Calculated properties

CaCo2O4 (I-4); PBE; maximum on-site magnetic moment: 2.29 μ_B; magnetisation μ_0M: 0.17 T; absolute spin polarisation at the Fermi level: 15 %; ferromagnetic stabilization energy relative to the lowest competing magnetic order: -87 meV per magnetic atom
Rb2Mn7S8 (C222); PBE; calculated density: 3.44 g/cm³; E_compound − E_competing phases: 12 meV/atom; cohesive energy E_c: 3.93 eV per atom
CuHfSc₂P₃ (P6̄m2, #187); PBE; ΔH_f: -1.20 eV per atom
Pd₂SrB₂C (I4/mmm, #139); r2SCAN; calculated density: 6.89 g/cm³; E_compound − E_competing phases: 43 meV/atom; cohesive energy E_c: 5.43 eV per atom; electronic density of states at the Fermi level N(E_F): 0.25 per eV per atom
YLiSF₂ (P4mm, #99); r2SCAN; magnetic moment: 0.00 μB/atom
ErNaSe₂ (Fd3̄m, #227); PBE (remark: 4f moments left out); magnetic moment: 0.00 μB/atom
BiAgTe₂ (Fd3̄m, #227); r2SCAN; V/N: 29.7 A^3/atom [experiment: BiAgTe2 (P-3m1): volume = 29.89 Å³/atom (diffraction)]
ZnK₄As₂ (R3̄m, #166); r2SCAN+rVV10; magnetic moment: 0.00 μB/atom
Hg₅O₃Br (P1̄, #2); r2SCAN+rVV10; magnetic moment: 0.00 μB/atom
Co3Cr2F15 (C2/c); r2SCAN+U; maximum on-site magnetic moment: 3.10 μ_B; magnetisation μ_0M: 0.00 T; ferromagnetic stabilization energy relative to the lowest competing magnetic order: -81 meV per magnetic atom
BiKCs₂F₆ (Fm3̄m, #225); r2SCAN; bulk modulus B: 33 GPa
rutile TiO₂; r2SCAN+rVV10; calculated density: 4.28 g/cm³; cohesive energy E_c: 6.91 eV per atom [experiment: density = 4.25 g/cm³ (rutile), cohesive energy = 6.63 eV per atom (rutile)]
Cs2InSbCl6 (Fm-3m); HSEsol; V/N: 34.3 A^3/atom
NaF₂ (C2/m, #12); r2SCAN+rVV10; calculated density: 2.61 g/cm³; cohesive energy E_c: 2.97 eV per atom
montroydite (HgO); r2SCAN+rVV10; rigidity modulus: 16 GPa; Young's modulus: 43 GPa
NaCo2Mo2O10H3 (C2/m); a test of r2SCAN+U's magnetic order (no splitting calculated); average altermagnetic spin splitting (HSE06): 0.000 eV
NaSbS₂ (P2/c, #13); PBE; magnetic moment: 0.00 μB/atom
Ni2CoO6 (P-31m); HSE06; calculated energy band gap: 2.20 eV
CaPuF5 (P4/mmm); r2SCAN; calculated density: 7.27 g/cm³; E_compound − E_competing phases: 88 meV/atom; cohesive energy E_c: 5.52 eV per atom
LiHf2Mn3P3 (Amm2); PBEsol; ΔH_f: -0.85 eV per atom
Os₂USi₂ (I4/mmm, #139); r2SCAN; rigidity modulus: 101.3 GPa; Young's modulus: 258 GPa
AlLi₃P₂ (I4̄2d, #122); r2SCAN; calculated density: 1.89 g/cm³; E_compound − E_competing phases: 8 meV/atom; cohesive energy E_c: 3.37 eV per atom [experiment: AlLi3P2 (orthorhombic): density = 1.9 g/cm³]
SbPCl₄F₆ (P4/n, #85); r2SCAN+D4; magnetic moment: 0.00 μB/atom
BaLu2ZnO5 (Pnma); DD-r2SCANH with spin-orbit coupling; calculated energy band gap: 5.61 eV